| Crystal | Space group | Case | Method | Remark | Result | experiment |
|---|---|---|---|---|---|---|
| trigonal YGaBN$_{3}$ | P3m1, #156 | - | PBE | - | volume 11.9 Å³ per atom | - |
| monoclinic Bi$_{2}$MnSe$_{4}$ | C2/m, #12 | -1.5% biaxial (001) strain at constant perpendicular cell length | r2SCAN | - | largest spin moment on one atom 4.334 μB | unstrained Bi2MnSe4 (C2/m): ordered moment 3.45 μB (single crystal, for Mn, 4.2 K, single-crystal neutron diffraction) |
| NaLiC2 | Imm2 | +2% biaxial strain in the (010) plane | PBE | - | lattice constant b 5.052 Å; lattice constant c 6.093 Å; density 1.412 g/cm³; mean distance to the nearest neighbour 1.822 Å; strain normal to the (010) plane -0.889 % | - |
| monoclinic Ni$_{7}$PtSi$_{8}$ | Cm, #8 | pressurized to 7.5 GPa | MACE-MPA-0 (machine-learned potential) | - | volume 12.0 Å³ per atom | - |
| Ni2RuScO6 | No. 146 | - | PBE | not the ground state | formation energy -1.47 eV per atom | - |
| InGa2AlO6 | R3 | +1.5% biaxial strain in the (0001) plane | PBE | - | lattice constant a 5.200 Å; lattice constant c 13.63 Å; density 5.887 g/cm³; mean distance to the nearest neighbour 1.966 Å; shortest distance from Al to its first shell of neighbours 1.905 Å; longest distance from Al to its first shell of neighbours 2.030 Å | - |
| CaMg2Bi2 | P-3m1 | -4.5% uniaxial strain along [11-20], other dimensions held | GW (G₀W₀@PBEsol) | - | calculated smallest direct gap 1.226 eV | - |
| monoclinic ordered Si$_{2.5}$Ge$_{0.5}$Sb$_{4}$ | Pm, #6 | - | PBE | - | volume 33.2 Å³ per atom | - |
| rhombohedral ordered In$_{0.8}$Al$_{0.2}$P | R3m, #160 | -3% biaxial (0001) strain at constant perpendicular cell length | PBE | - | calculated smallest direct gap 0.962 eV | In0.8Al0.2P (P63mc): band gap 1.8 eV (nanostructure, 300 K, broad cathodoluminescence peak assigned to the shell) |
| trigonal AuSbBiBr | P3m1, #156 | pressurized to 2 GPa | PBE | - | density of states within about 0.4 eV of the Fermi level 0.492 states/eV per atom | - |
| C54-TiSi$_{2}$ | - | - | PBEsol | - | density of states within about 0.2 eV of the Fermi level 0.374 states/eV per atom | - |
| tetragonal SnRuSr$_{2}$O$_{6}$ | P4/mmm, #123 | - | MACE-MPA-0 (machine-learned potential) | - | lowest optical phonon at the zone centre (negative if imaginary) 45.18 cm⁻¹ | - |
| rhombohedral ordered Si$_{0.5}$Sn$_{0.5}$ | R$\bar{3}$m, #166 | - | LDA | doubtful | mean Fermi velocity 4.848 10⁵ m/s | - |
| fluorite-type ScH$_{2}$ | - | - | PBE | - | density 2.860 g/cm³; mean distance to the nearest neighbour 2.069 Å; lattice constant a 4.778 Å; mean distance from the Sc site to its 8 nearest neighbours 2.069 Å | density 2.851 g/cm³ (X-ray), a = 4.783 Å (298 K, X-ray powder diffraction) |
| orthorhombic Na$_{2}$Ag$_{2}$Cl$_{3}$Br | Pmm2, #25 | +0.8% isotropic strain within the (001) plane | PBE | - | energy relative to the unstrained cell 0.281 meV/atom; mean in-plane stress, positive in tension 0.340 GPa | - |
| tetragonal MnCdTe$_{2}$ | I$\bar{4}$2d, #122 | pressurized to 1.5 GPa | SCAN | - | net magnetic moment 1.25 μB per atom | - |
| In3GaTe2Se2 | C2 | -2.4% uniaxial strain along [001] | HSE06 | - | calculated smallest direct gap 0.792 eV | - |
| monoclinic In$_{6}$WTi | C2/m, #12 | - | PBE | - | density 9.091 g/cm³; mean distance to the nearest neighbour 2.973 Å; lattice constant a 10.34 Å; lattice constant b 4.244 Å; lattice constant c 8.375 Å; β of the conventional cell 113.8 ° | - |
| orthorhombic NbTaY$_{2}$O$_{8}$ | Pnc2, #30 | - | PBE | doubtful: it includes the strain energy of another functional's geometry | formation energy -3.03 eV per atom | - |
| SnO | - | 2D form, biaxial in-plane strain ε = +4% | r2SCAN | without LO-TO splitting | highest zone-center phonon frequency 507 cm⁻¹ | - |
| trigonal PdTe$_{2}$ | P$\bar{3}$m1, #164 | +0.8% isotropic strain within the (0001) plane | PBE | - | density of states within about 0.2 eV of the Fermi level 0.485 states/eV per atom; mean Fermi velocity 6.497 10⁵ m/s; energy relative to the unstrained cell 1.052 meV/atom; mean in-plane stress, positive in tension 0.843 GPa | - |
| orthorhombic Na$_{2}$TeO$_{4}$ | Fddd, #70 | - | PBE | - | mean electron effective mass 0.52 electron masses | - |
| Al2S3 | Cc | on the lattice of Ga2S3 | r2SCAN | - | calculated band gap 3.47 eV | unstrained Al2S3 (α, P61): band gap 4.1 eV (300 K) |
| orthorhombic BiF$_{3}$ | Pnma, #62 | -3% isotropic strain within the (001) plane | HSE06@PBE | - | calculated band gap 5.85 eV | - |
| rhombohedral Sb$_{3}$AsSe$_{3}$ | R3m, #160 | - | WC | doubtful: it includes the strain energy of another functional's geometry | formation energy -0.02 eV per atom | - |
| rhombohedral ZnCdSSe | R3m, #160 | +1% biaxial (0001) strain at constant perpendicular cell length | PBEsol+U | - | energy relative to the unstrained cell 1.760 meV/atom; mean in-plane stress, positive in tension 1.245 GPa | - |
| tetragonal AlCd$_{4}$Sr$_{5}$ | P4/mmm, #123 | - | PBEsol | without LO-TO splitting | highest zone-center phonon frequency 191 cm⁻¹ | - |
| Sn5O6 | P21/c | -2% uniaxial strain along [001] | MACE-MPA-0+D3(BJ) (machine-learned potential) | - | volume 17.6 Å³ per atom | - |
| CuPt-ordered GaP$_{0.5}$As$_{0.5}$ | R3m, #160 | - | PBE | - | lowest optical phonon at the zone centre (negative if imaginary) 69.14 cm⁻¹ | - |
| monoclinic Al$_{4}$PAs$_{2}$Sb | Pm, #6 | - | PBEsol | doubtful | mean electronic relative permittivity 10.11 | - |
| orthorhombic NiPtSi$_{2}$ | Pmn2$_{1}$, #31 | uniaxial [010] strain of +3% | optB88-vdW | - | density of states within about 0.2 eV of the Fermi level 0.282 states/eV per atom | - |
| Rh$_{2}$ZnO$_{4}$ spinel | - | - | TPSS | doubtful: it includes the strain energy of another functional's geometry | formation energy -0.96 eV per atom | - |